{"compound": "Os", "space_group": "P63/mmc", "method": "r2SCAN+D4", "cell length a [Å]": 2.733, "c [Å]": 4.311, "experimental value": "a = 2.74 Å (hexagonal)"}
{"compound": "monoclinic K3YF6", "method": "optB86b-vdW", "cell length a [Å]": 6.287, "b-axis length [Å]": 6.586, "c [Å]": 10.817, "unit cell parameter beta [degrees]": 124.15, "experimental value": "a = 6.338, b = 6.543 Å (single crystal, single-crystal X-ray diffraction, on the paper's own axes)"}
{"compound": "Ni4B3", "space_group": "Pnma", "method": "B3LYP", "cell length a [Å]": 12.027, "b-axis length [Å]": 2.982, "c [Å]": 6.606, "experimental value": "a = 11.954, b = 2.982, c = 6.568 Å (diffraction, on the paper's own axes)"}
{"compound": "Ir2S3", "space_group": "#60", "method": "BLYP", "cell length a [Å]": 8.717, "b-axis length [Å]": 6.175, "c [Å]": 6.320}
{"compound": "ilmenite NaBiO3", "method": "AM05", "cell length a [Å]": 5.614, "c [Å]": 16.246, "experimental value": "a = 5.567, c = 15.989 Å (ilmenite, powder neutron diffraction)"}
{"compound": "RbSb", "space_group": "P212121", "method": "vdW-DF-cx", "cell length a [Å]": 7.207, "b-axis length [Å]": 7.243, "c [Å]": 12.792, "experimental value": "a = 7.197, b = 7.315, c = 12.815 Å (diffraction, on the paper's own axes)"}
{"compound": "YNiAl", "space_group": "#189", "method": "r2SCAN+rVV10", "cell length a [Å]": 6.994, "c [Å]": 3.802, "experimental value": "a = 7.045, c = 3.845 Å (hexagonal ZrNiAl type, 300 K, powder XRD)"}
{"compound": "CsCl-type ScAu", "method": "HSE06 hybrid DFT", "cell length a [Å]": 3.393, "experimental value": "a = 3.369 Å (experimental lattice constant quoted from earlier work)"}
{"compound": "face-centered cubic Pt", "method": "r2SCANh", "cell length a [Å]": 3.935, "experimental value": "a = 3.924 Å (fcc, 298 K)"}
{"compound": "PbCuAsS3", "space_group": "#31", "method": "BLYP", "cell length a [Å]": 7.836, "b-axis length [Å]": 8.655, "c [Å]": 9.537, "experimental value": "a = 7.634 Å (X-ray back-reflection, on the paper's own axes)"}
{"compound": "LiGdF4", "space_group": "I41/a", "method": "revPBE+D3", "cell length a [Å]": 5.254, "c [Å]": 11.046}
{"compound": "half-Heusler HfPdSn", "method": "DFT (PBE)", "cell length a [Å]": 6.359, "experimental value": "a = 6.299 Å (diffraction)"}
{"compound": "tetragonal TlSe", "method": "r2SCAN-L", "cell length a [Å]": 8.159, "c [Å]": 7.132, "experimental value": "a = 8.02, c = 6.971 Å (diffraction)"}
{"compound": "Pb4(BO3)2(SO4)", "space_group": "P21/c", "method": "PBE0", "cell length a [Å]": 7.031, "b-axis length [Å]": 16.054, "c [Å]": 9.626, "unit cell parameter beta [degrees]": 109.32}
{"compound": "Sr2YTaO6", "space_group": "#14", "method": "DFT-LDA", "cell length a [Å]": 5.716, "b-axis length [Å]": 5.814, "c [Å]": 9.914, "unit cell parameter beta [degrees]": 125.00}
{"compound": "CsTmCdTe3", "space_group": "#63", "method": "r2SCAN+D3", "cell length a [Å]": 4.456, "b-axis length [Å]": 16.802, "c [Å]": 11.694, "experimental value": "a = 4.457, b = 16.824, c = 11.696 Å (293 K, diffraction, on the paper's own axes)"}
{"compound": "spessartine (Mn3Al2Si3O12)", "method": "BLYP", "cell length a [Å]": 11.825, "experimental value": "a = 11.621 Å (garnet, 298 K, X-ray diffraction)"}
{"compound": "NaBaP3O9", "space_group": "#19", "method": "RPBE", "cell length a [Å]": 6.039, "b-axis length [Å]": 11.484, "c [Å]": 12.695, "experimental value": "a = 5.785, b = 11.055, c = 12.278 Å (diffraction, on the paper's own axes)"}
{"compound": "AgPd(IO3)3", "space_group": "#2", "method": "r2SCAN meta-GGA", "cell length a [Å]": 7.385, "b-axis length [Å]": 8.078, "c [Å]": 8.519, "interaxial angle alpha [degrees]": 63.18, "unit cell parameter beta [degrees]": 76.70, "lattice angle γ [degrees]": 82.74}
{"compound": "RhSn2", "space_group": "#140", "method": "r2SCAN meta-GGA", "cell length a [Å]": 6.433, "c [Å]": 5.728, "experimental value": "a = 6.411, c = 5.654 Å (CuAl2 type)"}
{"compound": "YCrO4", "space_group": "#141", "method": "PBE0", "cell length a [Å]": 7.110, "c [Å]": 6.216, "experimental value": "a = 7.112, c = 6.251 Å (diffraction)"}
{"compound": "D022 TaAl3", "method": "r2SCAN0", "cell length a [Å]": 3.820, "c [Å]": 8.490, "experimental value": "a = 3.851, c = 8.558 Å (D0_22)"}
{"compound": "tetragonal Mn2Sb", "space_group": "#129", "method": "DFT (PBEsol)", "cell length a [Å]": 3.856, "c [Å]": 6.196, "experimental value": "a = 4.09, c = 6.57 Å (C38 type)"}
{"compound": "Ba6BiB3S12", "space_group": "P21/c", "method": "PBE+D3", "cell length a [Å]": 12.835, "b-axis length [Å]": 21.024, "c [Å]": 8.294, "unit cell parameter beta [degrees]": 101.50}